Computed values

We ran r²SCAN on Sc2S (space group P63/mmc) (on the lattice of Sc2Se) and found that its mean density of states in a window of roughly ±0.2 eV centred on EF is 1.662 states/eV per atom, its orientationally averaged unscreened plasma frequency is 3.194 eV, its ħω_p,ab is 2.950 eV, its intraband plasma energy for polarisation parallel to the c axis is 3.632 eV, its bulk resistivity × MFP, directional mean is 11.11 10⁻¹⁶ Ω m² and its ρ0λ within the basal plane is 13.79 10⁻¹⁶ Ω m².

We ran HISS+SOC on L12 Pt₃Ti (space group Pm3̄m, no. 221) (external pressure of 4 GPa) and found that its calculated band gap is 0.00 eV.

When tetragonal Ga₂In₂Sb₃As (space group P4mm, no. 99) is calculated with r2SCAN+SOC, the mean density of states in a window of roughly ±0.4 eV centred on EF is 0.356 states/eV per atom.

We ran PBEsol on rhombohedral AlIn₂Sc₂N₅ (space group R3̄m, no. 166) and found that its hole effective mass (harmonic mean over directions) is 0.638 mₑ, its arithmetic mean of the Voigt and Reuss shear moduli is 119.1 GPa, its Hill Young's modulus EH is 299.5 GPa, its C11 is 387.8 GPa and its C12 is 132.1 GPa.

When tetragonal ZnAgNaSiTe₄ (space group I4̄, no. 82) is calculated with r²SCAN, the calculated direct gap Eg,dir is 1.701 eV.

We ran SevenNet-l3i5 (machine-learned potential) on tetragonal RhNb (space group P4/mmm, no. 123) ((100) biaxial strain, ε = -0.8%) and found that its atomic volume is 16.0 Å3/atom. In experiments on unstrained RhNb (P4/mmm), the volume is 15.38 Å³/atom (diffraction).

When monoclinic Sn₂GeSiO₈ (space group C2/m, no. 12) is calculated with PBEsol, the long-wavelength refractive index n∞ averaged over polarisation directions is 2.086.

We ran PBEsol on Sc3Pd2Ag (space group P4/mmm) and found that its mean density of states in a window of roughly ±0.2 eV centred on EF is 0.755 states/eV per atom.

We ran MVS on monoclinic KHBrI (space group Pm, no. 6) (remark: doubtful) and found that its hole effective mass (harmonic mean over directions) is 0.860 mₑ.

When orthorhombic CuRhIrTi (space group Pmmm, no. 47) is calculated with PBEsol, the bulk modulus is 246 GPa.

We ran PBEsol on monoclinic Ti₂Na₂O₅ (space group C2/m, no. 12) and found that its atomic volume is 13.5 Å3/atom.

When orthorhombic Ru₂B (space group Pnnm, no. 58) is calculated with PBEsol, the atomic volume is 11.5 Å3/atom.

When B2PAs (space group I-42d) is calculated with PET-OMAD-S (machine-learned potential), the bulk modulus is 145 GPa.

When CoSb2 (space group I4/mcm) is calculated with LDA, the mean density of states in a window of roughly ±0.2 eV centred on EF is 0.854 states/eV per atom.

We ran PBEsol on half-Heusler ZrNiGe (space group F-43m) (+3% biaxial strain in the (001) plane) (remark: without LO-TO splitting) and found that its top zone-centre optical mode is 245 cm⁻¹.

When tetragonal PbSr₄Te₅ (space group I4/m, no. 87) is calculated with MACE-MPA-0 (machine-learned potential), the bulk modulus is 36 GPa.